Simulation summary

Ba2ZnMoO6 (Fm-3m)
functional: hybrid DFT (HSE06)
ion-clamped dielectric constant: 4.63
n: 2.15
optical anisotropy Δn: 0.000
below-gap reflectance: 0.133
electronic part of the polarisability (α_el): 17.4 Å³ per formula unit

ZnGaAlTe₃Se (P1)
functional: hybrid DFT (HSE06)
ion-clamped dielectric constant: 7.40
n: 2.72
optical anisotropy Δn: 0.066
below-gap reflectance: 0.214
electronic part of the polarisability (α_el): 32.6 Å³ per formula unit

C5H8LiNO4 (P1)
functional: hybrid DFT (HSE06)
ion-clamped dielectric constant: 2.48
n: 1.57
optical anisotropy Δn: 0.087
below-gap reflectance: 0.050
electronic part of the polarisability (α_el): 12.0 Å³ per formula unit

InOCl (Pmmn)
functional: r²SCAN and r²SCAN+rVV10
ion-clamped dielectric constant: 3.45
ε_ion: 3.72
n: 1.86
optical anisotropy Δn: 0.130
below-gap reflectance: 0.090
electronic part of the polarisability (α_el): 6.23 Å³ per formula unit

CrGeSe₃ (R3̄)
functional: hybrid DFT (HSE06)
ion-clamped dielectric constant: 8.86
n: 2.98
optical anisotropy Δn: 0.798
below-gap reflectance: 0.247
electronic part of the polarisability (α_el): 19.4 Å³ per formula unit

Sr₄Zr₃O₁₀ (I4/mmm)
functional: DFT (r2SCAN)
remark: has imaginary modes
ion-clamped dielectric constant: 4.05
n: 2.01
optical anisotropy Δn: 0.010
below-gap reflectance: 0.113
electronic part of the polarisability (α_el): 30.2 Å³ per formula unit
ω_LO,max: 754 1/cm

Bi2Ge2S5 (P-3m1)
functional: hybrid DFT (HSE06)
ion-clamped dielectric constant: 15.1
n: 3.89
optical anisotropy Δn: 0.924
below-gap reflectance: 0.349
electronic part of the polarisability (α_el): 41.1 Å³ per formula unit

CuSc₅Te₈ (F4̄3m)
functional: r²SCAN and r²SCAN+rVV10
ion-clamped dielectric constant: 9.99
ε_ion: 5.97
n: 3.16
optical anisotropy Δn: 0.000
below-gap reflectance: 0.270
electronic part of the polarisability (α_el): 75.8 Å³ per formula unit

AgIn₄AlSe₈ (P4̄2m)
functional: r²SCAN and r²SCAN+rVV10
ion-clamped dielectric constant: 6.91
ε_ion: 3.71
n: 2.63
optical anisotropy Δn: 0.012
below-gap reflectance: 0.201
electronic part of the polarisability (α_el): 61.3 Å³ per formula unit

Mg4MnSe5 (Cm)
functional: r²SCAN+rVV10 and HSE06
ion-clamped dielectric constant: 4.45
ε_ion: 2.37
n: 2.11
optical anisotropy Δn: 0.010
below-gap reflectance: 0.127
electronic part of the polarisability (α_el): 32.9 Å³ per formula unit

Ba₅Bi₂OSe (P4/mmm)
functional: hybrid DFT (HSE06)
ion-clamped dielectric constant: 7.62
n: 2.76
optical anisotropy Δn: 0.108
below-gap reflectance: 0.219
electronic part of the polarisability (α_el): 55.4 Å³ per formula unit

Ni₃Mo₂O₈(TeO₃) (C2/m)
functional: r²SCAN+U and HSE06
ion-clamped dielectric constant: 4.36
ε_ion: 4.77
n: 2.09
optical anisotropy Δn: 0.114
below-gap reflectance: 0.124
electronic part of the polarisability (α_el): 26.0 Å³ per formula unit

half-Heusler TiPdSn
functional: hybrid DFT (HSE06)
ion-clamped dielectric constant: 20.1
n: 4.49
optical anisotropy Δn: 0.000
below-gap reflectance: 0.404
electronic part of the polarisability (α_el): 12.1 Å³ per formula unit

CoFeO(PO₄) (Pnma)
functional: r²SCAN+U and HSE06
ion-clamped dielectric constant: 3.85
ε_ion: 6.56
n: 1.96
optical anisotropy Δn: 0.191
below-gap reflectance: 0.105
electronic part of the polarisability (α_el): 10.2 Å³ per formula unit

B3 BeTe
functional: hybrid DFT (HSE06)
ion-clamped dielectric constant: 6.78
n: 2.60
optical anisotropy Δn: 0.000
below-gap reflectance: 0.198
electronic part of the polarisability (α_el): 7.12 Å³ per formula unit
measured: electronic permittivity = 6.9, refractive index = 2.65 (at 589 nm)

KGaCl₄ (Pnna)
functional: hybrid DFT (HSE06)
ion-clamped dielectric constant: 2.52
n: 1.59
optical anisotropy Δn: 0.016
below-gap reflectance: 0.052
electronic part of the polarisability (α_el): 13.4 Å³ per formula unit

Sr₂BiScO₆ (P2₁/c)
functional: DFT (r2SCAN)
ion-clamped dielectric constant: 4.42
ε_ion: 16.2
n: 2.10
optical anisotropy Δn: 0.009
below-gap reflectance: 0.126
electronic part of the polarisability (α_el): 17.6 Å³ per formula unit

Sr₂LaCu₂GaO₇ (Ima2)
functional: r²SCAN and HSE06
ion-clamped dielectric constant: 4.22
ε_ion: 9.60
n: 2.05
optical anisotropy Δn: 0.150
below-gap reflectance: 0.119
electronic part of the polarisability (α_el): 21.7 Å³ per formula unit

NaV₂O₄ (Pmmn)
functional: r²SCAN+U and HSE06
remark: has imaginary modes
ion-clamped dielectric constant: 4.85
n: 2.20
optical anisotropy Δn: 0.982
below-gap reflectance: 0.141
electronic part of the polarisability (α_el): 11.2 Å³ per formula unit
ω_LO,max: 745 1/cm

CdCl2-type NiI₂
functional: hybrid DFT (HSE06)
ion-clamped dielectric constant: 5.53
n: 2.35
optical anisotropy Δn: 0.326
below-gap reflectance: 0.163
electronic part of the polarisability (α_el): 12.9 Å³ per formula unit

V3Si2O8 (Pc)
functional: hybrid DFT (HSE06)
ion-clamped dielectric constant: 5.51
n: 2.35
optical anisotropy Δn: 0.642
below-gap reflectance: 0.162
electronic part of the polarisability (α_el): 18.8 Å³ per formula unit

AlVO₄ (C222₁)
functional: DFT (r2SCAN)
remark: has imaginary modes
ion-clamped dielectric constant: 2.45
n: 1.57
optical anisotropy Δn: 0.000
below-gap reflectance: 0.049
electronic part of the polarisability (α_el): 9.70 Å³ per formula unit
ω_LO,max: 1084 1/cm

Rb(HF)(H₂PO₄) (Pna2₁)
functional: hybrid DFT (HSE06)
ion-clamped dielectric constant: 2.12
n: 1.45
optical anisotropy Δn: 0.038
below-gap reflectance: 0.034
electronic part of the polarisability (α_el): 8.08 Å³ per formula unit

Tl₃NbS₄ (I4̄3m)
functional: r²SCAN and r²SCAN+rVV10
ion-clamped dielectric constant: 6.71
ε_ion: 11.0
n: 2.59
optical anisotropy Δn: 0.000
below-gap reflectance: 0.196
electronic part of the polarisability (α_el): 34.9 Å³ per formula unit

MgCoF₆ (P3̄1c)
functional: hybrid DFT (HSE06)
ion-clamped dielectric constant: 2.64
n: 1.63
optical anisotropy Δn: 0.003
below-gap reflectance: 0.057
electronic part of the polarisability (α_el): 7.37 Å³ per formula unit

Bi2Ga4O9 (Pbam)
functional: DFT (r2SCAN)
remark: has imaginary modes
ion-clamped dielectric constant: 4.30
n: 2.07
optical anisotropy Δn: 0.059
below-gap reflectance: 0.122
electronic part of the polarisability (α_el): 24.4 Å³ per formula unit
ω_LO,max: 876 1/cm
measured: refractive index = 2.113 (at 580 nm, middle principal value, prism method)

CoGaAlO₄ (P4₁)
functional: r²SCAN+U and HSE06
ion-clamped dielectric constant: 3.63
ε_ion: 5.59
n: 1.91
optical anisotropy Δn: 0.008
below-gap reflectance: 0.097
electronic part of the polarisability (α_el): 7.65 Å³ per formula unit

Cu₂CdGeSe₂S₂ (Fmm2)
functional: hybrid DFT (HSE06)
ion-clamped dielectric constant: 7.49
n: 2.74
optical anisotropy Δn: 0.115
below-gap reflectance: 0.216
electronic part of the polarisability (α_el): 27.9 Å³ per formula unit

BaScSe₂F (P4/mmm)
functional: DFT (r2SCAN)
ion-clamped dielectric constant: 6.10
ε_ion: 16.2
n: 2.47
optical anisotropy Δn: 0.516
below-gap reflectance: 0.179
electronic part of the polarisability (α_el): 18.0 Å³ per formula unit

Ca₆Sb₂AsP (P2₁/c)
functional: hybrid DFT (HSE06)
ion-clamped dielectric constant: 7.61
n: 2.76
optical anisotropy Δn: 0.050
below-gap reflectance: 0.219
electronic part of the polarisability (α_el): 50.8 Å³ per formula unit

beta-NaGaO₂
functional: hybrid DFT (HSE06)
ion-clamped dielectric constant: 2.76
n: 1.66
optical anisotropy Δn: 0.017
below-gap reflectance: 0.062
electronic part of the polarisability (α_el): 4.62 Å³ per formula unit

SrZn(SeO4)2 (R-3)
functional: DFT (r2SCAN)
ion-clamped dielectric constant: 3.18
ε_ion: 8.53
n: 1.78
optical anisotropy Δn: 0.048
below-gap reflectance: 0.079
electronic part of the polarisability (α_el): 15.5 Å³ per formula unit